First-principles data

We ran rVV10 on NiGa2O4 [P-3m1] and found that its V/N is 11 Å3/atom.
When NiCu4 [I4/m] (+2.4% biaxial strain in (001), no Poisson relaxation) is calculated with LDA, the N(E) within ~0.2 eV of EF is 0.446 states/eV per atom.
We ran GGA-PBEsol on Ta5Pd [Cmmm] (remark: without LO-TO splitting) and found that its top zone-centre optical mode is 185 cm⁻¹.
When Ti4NiPd [P4/mmm] is calculated with BEEF-vdW, the V/N is 16 Å3/atom.
We ran HSE06 on CaLaPdZn2 [Imm2] (biaxially strained by +1.2% in the (100) plane) and found that its wavenumber of the lowest-lying optical phonon at the Brillouin zone centre (negative if imaginary) is 71.54 cm⁻¹.
When NiGaP [F-43m] (constrained to the NiAlP lattice) is calculated with r²SCAN, the magnetic moment is 0.0 Bohr magnetons per atom.
When Sc2NbAlC [P4/mmm] is calculated with r2SCAN+SOC, the V/N is 17 Å3/atom.
When CsCaLaI6 [P312] is calculated with PET-MAD-S 1.6 (machine-learned potential), the wavenumber of the lowest-lying optical phonon at the Brillouin zone centre (negative if imaginary) is 16.29 cm⁻¹.
We ran OFR2 on YbNi4Cd [F-43m] and found that its V/N is 13 Å3/atom.
When LiHfIrSi [F-43m] is calculated with PET-OMat-S (machine-learned potential), the shear modulus (VRH average) is 76.40 GPa, the polycrystalline Young's modulus (Hill) is 198.2 GPa, the c11 is 233.3 GPa, the c12 is 127.6 GPa, the c44 is 97.83 GPa and the νH is 0.297.
When La3Ni2Au [P4/mmm] is calculated with HSE06 (remark: without LO-TO splitting), the top zone-centre optical mode is 114 cm⁻¹.
We ran DSH on rock-salt BaO (biaxially strained by -2.4% in the (001) plane) and found that its computed Eg^dir is 4.499 eV. Experimentally, unstrained BaO (NaCl type, Fm-3m) has a smallest direct gap of 3.98 eV (single crystal, 2 K, direct gap at X point).
We ran LDA on Co2FeGa [P4/mmm] and found that its magnetic moment is 1.2 Bohr magnetons per atom. When Co2FeGa (Heusler) is measured, the saturation moment per atom is 1.26 μB.
We ran LDA on KBC [P63/mmc] and found that its V/N is 11 Å3/atom.
We ran HSE06 on zircon-type HfSiO4 and found that its computed VBM–CBM gap is 7.2 eV. Measurements on HfSiO4 (amorphous) find a band gap of 6.0 eV.
When Cd3BeSe4 [R3m] is calculated with HSE12s, the computed Eg^dir is 1.884 eV.
When SbSBr [C2/m] (pressure: 4 GPa) is calculated with HSE06+D3, the computed VBM–CBM gap is 1.9 eV. As measured, SbSBr (Pnma) at ambient pressure has a band gap of 2.2 eV.
We ran OFR2 on Cs2SrH4 [I4/mmm] and found that its V/N is 25 Å3/atom.
When Ta2VMo3 [P4/mmm] (on the lattice of Ta2NbMo3) is calculated with LDA+SOC, the computed VBM–CBM gap is 0.0 eV.
When LaYV2O8 [I-4m2] is calculated with r²SCAN, the mean clamped-ion dielectric constant is 3.953, the long-wavelength refractive index n∞ averaged over polarisation directions is 1.988 and the optical birefringence (extraordinary minus ordinary) is 0.196.
We ran TPSS on YZrInGa [P4mm] (constrained to the ScZrInGa lattice) (remark: doubtful) and found that its mean carrier speed at the Fermi energy is 3.014 10⁵ m/s.
We ran r2SCAN+D3(BJ) on NbO [Pm-3m] and found that its V/N is 12 Å3/atom. As measured, it has a volume of 12.44 Å³/atom (diffraction).
When TiRh7 [Fm-3m] (+2% biaxial strain in the (001) plane) is calculated with HSE06, the N(E) within ~0.2 eV of EF is 0.836 states/eV per atom, the strain energy per atom is 14.25 meV atom⁻¹ and the average in-plane normal stress (+ tensile, − compressive) is 8.027 GPa.
We ran r²SCAN on VSnS2Se2 [Pm] (at 6 GPa) and found that its N(E) within ~0.2 eV of EF is 0.486 states/eV per atom, its spin polarization ratio near the Fermi energy is 63.40 % and its maximum spin magnetic moment on a single atom is 1.324 μB.